Computed values

We ran PET-OMat-S (machine-learned potential) on HfW2Sn [P21/m] and found that its V/N is 19.0 Å3/atom.
When Cd4SeS3 [P-43m] is calculated with PET-MAD-S 1.6+D3(BJ) (machine-learned potential), the V/N is 25.8 Å3/atom.
In the lab, RbCuCl3 (Pbcn) shows a volume of 25.63 Å³/atom (diffraction). When RbCuCl3 [I4/mcm] is calculated with GGA-PBEsol, the V/N is 23.2 Å3/atom.
When Hf2N [P-3m1] is calculated with OFR2, the V/N is 15.2 Å3/atom.
We ran GGA-PBEsol on BeZnSi2As4 [I-4] and found that its V/N is 20.1 Å3/atom.
We ran r2SCAN meta-GGA on Pd7CuP2 [I4/mmm] and found that its V/N is 14.8 Å3/atom.
We ran GGA-PBEsol on LuScMn3FeC4 [C2] and found that its V/N is 10.6 Å3/atom.
We ran r2SCAN meta-GGA on MoRu2Co [P-6m2] and found that its V/N is 13.5 Å3/atom.
We ran PET-OMat-S (machine-learned potential) on BaCu2AgIn [I4mm] and found that its V/N is 23.7 Å3/atom.
We ran rev-vdW-DF2 on Zr3S2Se4 [R3] and found that its V/N is 24.3 Å3/atom.
We ran PET-MAD-S 1.6 (machine-learned potential) on FrCuF3 [I4/mcm] and found that its V/N is 17.3 Å3/atom.
When CrRh2 [P63/mmc] is calculated with GGA-PBEsol, the V/N is 12.8 Å3/atom.
When Na2AgTl3S6 [C2/m] is calculated with HSE06 hybrid DFT, the V/N is 21.7 Å3/atom.
Measurements on CsBeF3 (Pnma) find a volume of 18.54 Å³/atom (diffraction). When CsBeF3 [P212121] is calculated with PET-OMAD-S (machine-learned potential), the V/N is 18.3 Å3/atom.
When InSbSe3 [Cmc21] is calculated with r2SCAN+D3(BJ), the V/N is 26.7 Å3/atom.
We ran GGA-PBEsol on Ba6Sr8Ni [R-3] and found that its V/N is 51.6 Å3/atom.